First-principles data

With PBEsol, we obtain for GaAlSb2 (R-3m) (remark: without LO-TO splitting) a highest Γ-point phonon frequency of 212 cm^-1.
With PET-OMAD-S (machine-learned potential), we obtain for Ge5Sn (No. 119) (remark: without LO-TO splitting) a highest Γ-point phonon frequency of 267 cm^-1.
With PBE, we obtain for B2 AuZn (Pm-3m) (remark: without LO-TO splitting) a highest Γ-point phonon frequency of 153 cm^-1.
Calculations on wurtzite GaN (P63mc) (-0.75% biaxial strain in the (0001) plane) with PBEsol (remark: without LO-TO splitting) yield a highest Γ-point phonon frequency of 687 cm^-1. Measurements on unstrained GaN (P63mc) find a highest zone-centre phonon of 692 cm⁻¹ (300 K, inelastic x-ray scattering).
Calculations on Hf2VN3 (No. 164) with PBEsol (remark: doubtful; without LO-TO splitting) yield a highest Γ-point phonon frequency of 568 cm^-1.
With PBE+D3, we obtain for B2NP (No. 38) (remark: without LO-TO splitting) a highest Γ-point phonon frequency of 1395 cm^-1.
With PET-MAD-S 1.6 (machine-learned potential), we obtain for ordered Mg0.25Zn0.75Se (No. 121) (remark: without LO-TO splitting) a highest Γ-point phonon frequency of 299 cm^-1.
With PET-MAD-S 1.6 (machine-learned potential), we obtain for NaCl-type tin arsenide (at 3 GPa) (remark: without LO-TO splitting) a highest Γ-point phonon frequency of 72 cm^-1.
With PBEsol, we obtain for beta-copper(I) iodide (No. 186) (remark: without LO-TO splitting) a highest Γ-point phonon frequency of 154 cm^-1. When CuI (F-43m) is measured, the highest zone-centre phonon is 126 cm⁻¹ (300 K, inelastic neutron scattering).
Calculations on BaGaGeH (No. 156) with PBEsol (remark: without LO-TO splitting) yield a highest Γ-point phonon frequency of 1161 cm^-1.
With PBEsol, we obtain for NbRuPtAl (P4mm) (remark: without LO-TO splitting) a highest Γ-point phonon frequency of 331 cm^-1.
Calculations on rock-salt titanium nitride (-3.6% uniaxial strain along [110], other dimensions held) with SevenNet-0 (machine-learned potential) (remark: without LO-TO splitting) yield a highest Γ-point phonon frequency of 571 cm^-1.